Simulation summary

When CuMg₂RhSb₂ in P-4m2 is calculated with r²SCAN, the net spin moment is 0.0 μB per atom. When Cs3Y2I9 in P-3m1 is calculated with an estimate of Ce³⁺'s light (PBEsol ΔSCF and a learned potential's force constants), the estimated Stokes shift of the Ce³⁺ emission is 0.15 eV and the estimated FWHM of each of the two Ce³⁺ emission bands at 300 K is 148 meV. When the (11-20) facet of Mg₆Se₇Te₇TlZn₇ in R3 is calculated with r²SCAN, the surface energy is 0.4 J/m². When Ba₂CaO₁₀Si₂Sr₃ in Cmcm is calculated with HSE06, the net spin moment is 0.0 μB per atom. We ran r²SCAN on the (10-2) facet of As₆Ca₈Cd₇Se₆ in Cm and found that its surface energy is 0.6 J/m². When Zr2Co2In in P4/mbm is calculated with r²SCAN, the net spin moment is 0.0 μB per atom. We ran r²SCAN on the (201) facet of tricobalt boride (Co₃B) in Pnma and found that its electron work function is 4.7 eV. We ran r²SCAN on F₄PrTl in Pnma and found that its shear modulus is 23 GPa and its E is 61 GPa.